1. CaMg3Pt2Ga2 (space group P3m1): DFT-PBEsol volume 19.2 Å³ per atom
2. RbTaV2O8 (space group P2/c): r²SCAN+rVV10 volume 12.8 Å³ per atom
3. NaLiCdGeO4 (space group Pc): DFT-r2SCAN volume 12.9 Å³ per atom
4. YCo3GeB (space group P6/mmm): DFT-r2SCAN volume 12.4 Å³ per atom
5. half-Heusler TiPtSn (space group F-43m): r²SCAN+rVV10 volume 19.6 Å³ per atom; vs lab value: volume 19.48 Å³/atom (diffraction)
6. Y3Th (space group Pnma): DFT-r2SCAN volume 33.0 Å³ per atom
7. In2Zr6P3S6 (space group P6_3/m): DFT-r2SCAN volume 22.2 Å³ per atom
8. Sb2O3 (space group P2_1/c): DFT-r2SCAN volume 18.3 Å³ per atom; vs lab value: Sb2O3 (Fd-3m): volume 17.34 Å³/atom (diffraction)
9. Ra4TiO6 (space group C2/m): DFT-r2SCAN volume 19.1 Å³ per atom
10. Rh3In2Al (space group Cmmm): r²SCAN+rVV10 volume 15.3 Å³ per atom
11. MoTeO6 (space group R-3): r²SCANh volume 12.0 Å³ per atom
12. Ba5Bi2Te2 (space group R3): r²SCAN+rVV10 volume 42.8 Å³ per atom
13. Ca7Nb2O12 (space group R32): MS2 volume 13.5 Å³ per atom
14. Y3Cu5 (space group Cmcm): DFT (LDA) volume 17.8 Å³ per atom
15. Mo2GaB2 (space group P4/mbm): DFT-r2SCAN volume 10.9 Å³ per atom
16. MgNi5Ge3 (space group P6_3/mcm): DFT-r2SCAN volume 12.4 Å³ per atom